crystal & space group & case & functional & remark & result & observed \\
\hline
Mg2NiAu3Zn10 & Cm & - & r2SCAN meta-GGA & - & density of states within about 0.4 eV of the Fermi energy 0.295 states/eV per atom & - \\
copper aluminum sulfide & P4_2/m & - & HLE17 & doubtful: the result may have an error that comes from the set-up or the analysis & effective mass of electrons 1.22 m_e & CuAlS2 (I-42d): electron mass = 0.12 m_e (single crystal, exciton reflectivity analysis) \\
LiSrAs & P6_3/mmc & - & r2SCAN meta-GGA & - & average volume per atom 23.8 Å³ per atom & LiSrAs (Pnma): volume = 23.13 Å³/atom (295 K, diffraction) \\
Be4CsSb3 & P4/mmm & - & MACE-MPA-0 (machine-learned potential) & - & G_Hill 16.07 GPa; isotropic Young's modulus in the Voigt–Reuss–Hill (VRH) scheme 42.35 GPa; elastic modulus C11 76.21 GPa; elastic modulus C12 6.89 GPa; elastic modulus C13 30.59 GPa; elastic modulus C33 61.64 GPa & - \\
TiCaH4 & R-3m & - & DFT (PBEsol) & - & density of states within about 0.2 eV of the Fermi energy 0.293 states/eV per atom; G_Hill 49.02 GPa; isotropic Young's modulus in the Voigt–Reuss–Hill (VRH) scheme 123.5 GPa; elastic modulus C11 143.3 GPa; elastic modulus C12 60.04 GPa; elastic modulus C13 44.83 GPa & - \\
C6H16ClIN2Zn & C2/c & - & HSE06+D3(BJ) & - & calculated smallest direct gap 5.950 eV & - \\
YOBr & P4/nmm & on the lattice of SbOBr & rev-vdW-DF2 & - & reciprocal of the direction-averaged inverse hole effective mass 0.997 m_e & - \\
TaRb2SBr5 & I4mm & - & GW (G₀W₀@r²SCAN) & - & calculated smallest direct gap 3.963 eV & - \\